Calculated properties

At the r2SCAN+rVV10 level, BaFeS2O8 (P-3m1, #164) (-0.75% uniaxial strain along [0001]) shows a largest spin moment on one atom of 3.607 μB.
According to HSEsol, NiAlCl6 (C2/m, #12) (+1.5% biaxial strain in the (100) plane) has a largest spin moment on one atom of 0.944 μB.
According to MS1, RbFeI3 (P63/mmc, #194) (spins up-up-down-down) has a largest spin moment on one atom of 3.456 μB and an energy relative to the parallel start of -20.29 meV per Fe atom.
At the HSE06 level, BaRhSbO6 (P-31c, #163) shows a largest spin moment on one atom of 1.157 μB.
At the HSE06 level, NpF3 (P63/mmc) shows a largest spin moment on one atom of 3.472 μB.
According to PBEsol, ScCrO4 (I41/amd) (started as Fddd) (remark: doubtful: differences from other cells or methods may come from unequal k-meshes, smearings or other settings) has a largest spin moment on one atom of 0.720 μB.
According to TASK, europium tribromide (Cmcm, #63) has a largest spin moment on one atom of 6.159 μB.
According to LDA, K2AgMnBr6 (C2/m) (spins ferromagnetic) has a largest spin moment on one atom of 3.741 μB.
According to LDA, manganous sulfide (P42/mnm, #136) (on the lattice of CdS) has a largest spin moment on one atom of 4.274 μB. Experimentally, unstrained MnS (α, Fm-3m) has an ordered moment of 5 μB (for Mn, low temperature, neutron diffraction).
According to PBEsol, Mg2MoInO6 (R3, #146) (-1% biaxial strain in the (0001) plane) has a largest spin moment on one atom of 0.469 μB, an energy relative to the unstrained cell of 2.386 meV/atom and a mean in-plane stress, positive in tension of -3.118 GPa.
According to r²SCAN, α-bismuth iron oxide has a largest spin moment on one atom of 3.956 μB. Experimentally, it has an ordered moment of 4.11 μB (rhombohedrally distorted perovskite, single crystal, for Fe).
At the SOGGA level, Zr4FeN2 (Cmcm, #63) (spins alternating (001) planes) (remark: doubtful) shows a largest spin moment on one atom of 0.000 μB.
According to PBEsol, InMnGaH6 (P312) has a largest spin moment on one atom of 1.066 μB, a magnetocrystalline anisotropy (positive for an easy axis) of 0.047 meV/atom, a magnetocrystalline anisotropy per volume (positive for an easy axis) of 0.775 MJ/m³ and an orbital moment of the most magnetic element of 0.058 μB.
At the r²SCAN level, RbCaVI2Cl4 (C2) (spins alternating (010) planes) shows a largest spin moment on one atom of 1.885 μB.
According to HSE06, Pb2FeBiO6 (Fm-3m, #225) has a largest spin moment on one atom of 4.199 μB.
At the r2SCAN+rVV10 level, OsS2Cl12 (C2/m) (on the lattice of OsS2Br12) shows a largest spin moment on one atom of 1.559 μB.
At the WC level, PdF2-type nickelous fluoride (spins parallel) shows a largest spin moment on one atom of 1.705 μB. Experimentally, NiF2 (rutile, P42/mnm) has an ordered moment of 2 μB (for Ni).
According to r2SCAN+D3(BJ)+SOC, C14H10Cl4FeO2S7 (P-1) (at 4 GPa) has a largest spin moment on one atom of 3.859 μB and a largest orbital moment on one atom, in size of 0.025 μB.
According to rVV10, C32H22CuN8O4S4 (P1, #1) (at 4 GPa) has a largest spin moment on one atom of 0.320 μB.
According to HSE06, LaCoNb2O7Br (P4/mmm) has a largest spin moment on one atom of 2.698 μB.
According to HSE06, Li2NiO2 (P-3m1) (spins parallel) has a largest spin moment on one atom of 1.682 μB.
According to PBEsol, Ba2LaRuO6 (R-3, #148) (+2% uniaxial strain along [0001]) has a largest spin moment on one atom of 1.500 μB, an energy relative to the unstrained cell of 1.710 meV/atom and a uniaxial stress, positive in tension of 1.736 GPa. In the lab, unstrained Ba2LaRuO6 (P-1) shows an ordered moment of 1.96 μB (powder, for Ru, neutron diffraction).
At the HLE16 level, KRbU2O6 (Fm-3m, #225) (+3% uniaxial strain along [111]) shows a largest spin moment on one atom of 1.421 μB and a median energy of the optical transitions of 4.144 eV.
At the PBEsol+D3 level, beta-O (R-3m) shows a largest spin moment on one atom of 0.625 μB.
According to HSE06, MnB2GeO6 (R-3, #148) (spins ferromagnetic) has a largest spin moment on one atom of 4.516 μB.
According to vdW-DF2, spinel nickel orthogermanate has a largest spin moment on one atom of 1.568 μB. In experiments on it, the ordered moment is 2.2 μB (spinel, for Ni, neutron diffraction).
At the PBEsol+SOC level, Rb2MnBr4 (I4/mmm, #139) (remark: not the ground state) shows a largest spin moment on one atom of 4.423 μB and a largest orbital moment on one atom, in size of 0.008 μB.
At the optB88-vdW level, PbMn2F6 (P-31m, #162) (spins alternating (11-20) planes) shows a largest spin moment on one atom of 4.572 μB and an energy relative to the ferromagnetic start of -5.59 meV per Mn atom.
According to HSE06, Cr5NiTe8 (P2/m, #10) (-1.5% biaxial strain in the (001) plane) (remark: doubtful) has a largest spin moment on one atom of 3.481 μB.
At the WC+U level, beta-Mn2V2O7 (C2/m) shows a largest spin moment on one atom of 4.407 μB. When Mn2V2O7 (alpha, triclinic, P-1) is measured, the ordered moment is 5.19 μB (single crystal, for Mn, 4 K, single-crystal neutron diffraction refinement).
At the HISS level, La2CrAlO6 (P4/mmm, #123) (remark: not the ground state) shows a largest spin moment on one atom of 2.523 μB.
According to HSE06, Mn2CoAl (F-43m, #216) (-0.75% biaxial strain in the (110) plane) has a largest spin moment on one atom of 3.734 μB.